{"formula": "Hf6C2N3", "sg": "P-31m", "case": "dilute Cu solute", "xc": "DFT-PBEsol", "heat of solution of Cu on N's site [eV]": 1.60, "heat of solution of Cu on N's site at saturation [eV]": 2.04, "change of volume by one atom of Cu on N's site [Å³]": 12.0}
{"formula": "monoclinic barium vanadium oxide Ba₂V₃O₉", "sg": "Cc", "xc": "r2SCAN+U", "density [g/cm³]": 4.72, "energy above competing phases [meV/atom]": -6}
{"formula": "Y4AgSe3", "sg": "R-3m", "xc": "DFT-r2SCAN", "net magnetic moment [μB/atom]": 0.00}
{"formula": "tetragonal Hf₂N (dihafnium nitride)", "sg": "P4₂/mnm", "xc": "DFT-PBEsol", "formation energy [eV/atom]": -1.34}
{"formula": "hexagonal La2O3", "sg": "P-3m1", "xc": "DFT-HSE06", "calculated least direct gap [eV]": 5.40, "calculated band gap with spin-orbit coupling [eV]": 5.26, "density [g/cm³]": 6.62, "energy above competing phases [meV/atom]": 19, "experiment": "band gap 5.5 eV, density 6.51 g/cm³ (hexagonal, X-ray); La2O3 (C-form, Ia-3): optical gap 5.6 eV (film, onset of strong absorption, UV absorption edge)"}
{"formula": "rhombohedral Na₂HfTeO₆", "sg": "R-3", "xc": "DFT-HSE06", "calculated least direct gap [eV]": 5.08, "density [g/cm³]": 6.27, "energy above competing phases [meV/atom]": -21}
{"formula": "rhombohedral Cd₁₂Zn₄TeSe₁₅", "sg": "R3m", "xc": "r2SCAN+rVV10", "shear modulus [GPa]": 17, "Young's modulus [GPa]": 47}
{"formula": "cubic intermetallic CaIn₃", "sg": "Pm-3m", "xc": "r2SCAN+rVV10", "density [g/cm³]": 6.35, "energy above competing phases [meV/atom]": 22, "cohesive energy [eV/atom]": 2.96, "states at Fermi level [per eV per atom]": 0.39}
{"formula": "(101) tetragonal zirconium nickel germanide ZrNi₄Ge₂ surface", "sg": "P4₂/mnm", "case": "spin-restricted", "xc": "DFT-r2SCAN", "surface energy [J/m2]": 2.03}
{"formula": "orthorhombic cesium palladium fluoride CsPd₂F₅", "sg": "Imma", "xc": "DFT-r2SCAN", "net magnetic moment [μB/atom]": 0.00}
{"formula": "monoclinic calcium molybdenum oxide Ca₃Mo₂O₇", "sg": "Cc", "xc": "r2SCAN+U", "formation energy [eV/atom]": -2.74}
{"formula": "SrGeO3", "sg": "Pm-3m", "case": "start: r²SCAN", "xc": "G0W0 from r2SCAN", "least direct gap by G0W0 from r2SCAN [eV]": 3.48, "excess of the least direct gap over the band gap by G0W0 from r2SCAN [eV]": 0.74, "experiment": "smallest direct gap 3.5 eV (cubic perovskite)"}
{"formula": "orthorhombic scandium copper sulfide Sc₄CuS₂", "sg": "Cmcm", "case": "neutral vacancy on the Cu sublattice, copper-rich environment", "xc": "DFT-r2SCAN", "formation energy [eV]": 1.36}
{"formula": "rhombohedral ordered Cd₀.₈Zn₀.₂O", "sg": "R3m", "xc": "r2SCAN+rVV10", "volume [Å³/atom]": 15.2}
{"formula": "orthorhombic intermetallic SrPd₂Al₅", "sg": "Immm", "xc": "DFT-r2SCAN", "net magnetic moment [μB/atom]": 0.00}
{"formula": "monoclinic CaLaFeTiO₆", "sg": "P2₁", "xc": "DFT-r2SCAN", "bulk modulus [GPa]": 170}
{"formula": "monoclinic hafnium zirconium nitride Hf₃Zr₂N₄", "sg": "C2/m", "case": "interstitial B atom", "xc": "DFT-r2SCAN", "binding energy of one added B atom [eV]": 1.54, "volume that one added B atom takes up [Å³]": 5.4, "change of the cell's net moment with one B atom added [μB]": 0.00}
{"formula": "triclinic iron titanium oxide Fe₄Ti₂O₉", "sg": "P-1", "case": "element: O", "xc": "r2SCAN+U", "energy of a vacancy of O in a face [eV]": 3.69}
{"formula": "monoclinic yttrium tungsten oxide Y₅W₂O₁₂", "sg": "C2/m", "xc": "r2SCAN+U+rVV10", "formation energy [eV/atom]": -3.39}
{"formula": "orthorhombic sodium scandium sulfide NaSc₄S₅", "sg": "Immm", "xc": "DFT-r2SCAN", "density [g/cm³]": 3.30, "energy above competing phases [meV/atom]": 19, "cohesive energy [eV/atom]": 5.26, "states at Fermi level [per eV per atom]": 0.38}
{"formula": "monoclinic sodium tin selenide Na₂Sn₂Se₃", "sg": "P2₁/c", "xc": "r2SCAN+rVV10", "volume [Å³/atom]": 26.9}
{"formula": "monoclinic C₂F₆ (Freon 116)", "sg": "C2/m", "xc": "r2SCAN+rVV10", "volume [Å³/atom]": 11.5}
{"formula": "Hf3SnO8", "sg": "P-1", "xc": "DFT-HSE06", "calculated least direct gap [eV]": 4.99}
{"formula": "Ba4Nb14O23", "sg": "Cmmm", "case": "interstitial P", "xc": "DFT-r2SCAN", "binding energy of one added P atom [eV]": -3.18, "volume that one added P atom takes up [Å³]": 23.0, "change of the cell's net moment with one P atom added [μB]": 0.00}